Simulation summary

MACE-MPA-0 (machine-learned potential) run on LiNbO2 (P63/mmc), +3% biaxial strain in the (0001) plane, other dimensions held finished: elastic strain energy = 26.20 meV atom⁻¹, average in-plane stress (σxx + σyy)/2 (tensile > 0) = 13.19 GPa
DFT-PBEsol run on orthorhombic Mg7PbSe6Te2 (Amm2) finished: theoretical density = 3.928 g/cm3, average distance from each atom to its closest neighbor = 2.616 angstrom, cell parameter a = 4.331 angstrom, cell parameter along the b axis = 17.45 angstrom, cell parameter along the c axis = 12.37 angstrom, mean bond length between the Pb site and its 4 nearest neighbours = 2.919 angstrom
DFT (r2SCAN) run on AlB2-type HfB2 (P6/mmm), +1.6% uniaxial strain along [0001] finished: cell parameter a = 3.125 angstrom, cell parameter along the c axis = 3.533 angstrom, theoretical density = 11.12 g/cm3, average distance from each atom to its closest neighbor = 2.045 angstrom, minimum first-shell distance around Hf = 2.525 angstrom, longest Hf–neighbour distance in the first coordination sphere = 2.525 angstrom [measured: unstrained HfB2 (C32, P6/mmm): density = 11.1 g/cm³ (calculated from X-ray lattice constants); unstrained HfB2 (hexagonal, P6/mmm): a = 3.141 Å]
DFT-PBEsol run on monoclinic B5NP4 (Cm) finished: ΔEf = -0.4 eV atom⁻¹
DFT (r2SCAN) run on tetragonal W2Mo2GeSi7 (P4mm) finished: average DOS within approximately ±0.4 eV of the Fermi level = 0.098 states/eV per atom
DFT-PBEsol run on CaPbHf2O6 (P4mm) finished: theoretical density = 8.425 g/cm3, average distance from each atom to its closest neighbor = 2.112 angstrom, cell parameter a = 4.064 angstrom, cell parameter along the c axis = 8.358 angstrom, mean bond length between the Hf site and its 5 nearest neighbours = 2.036 angstrom
DFT (r2SCAN) run on chalcopyrite silver gallium telluride finished: calculated band gap = 0.7 eV [measured: band gap = 1.32 eV]
DFT (LDA) run on 2H-indium arsenide, -1% biaxial strain in the (11-20) plane finished: lowest ω_opt(Γ) (< 0 if imaginary) = 37.02 cm⁻¹
DFT (r2SCAN) run on Cu2ScGaO4 (Imm2), on the lattice of Cu2InGaO4 finished: average distance from each atom to its closest neighbor = 1.911 angstrom, mean bond length between the Sc site and its 6 nearest neighbours = 2.131 angstrom
DFT-PBE run on rhombohedral LaBiSc2O6 (R32) finished: calculated direct band gap = 1.834 eV
DFT-PBEsol run on tetragonal PbSnSeTe (P4/mmm) finished: volume per atom = 30 A^3/atom
DFT (r2SCAN) run on hexagonal ordered Sn0.5Ge0.5 (P6_3mc) finished: electronic density of states at the Fermi level N(EF) = 0.009 states/eV per atom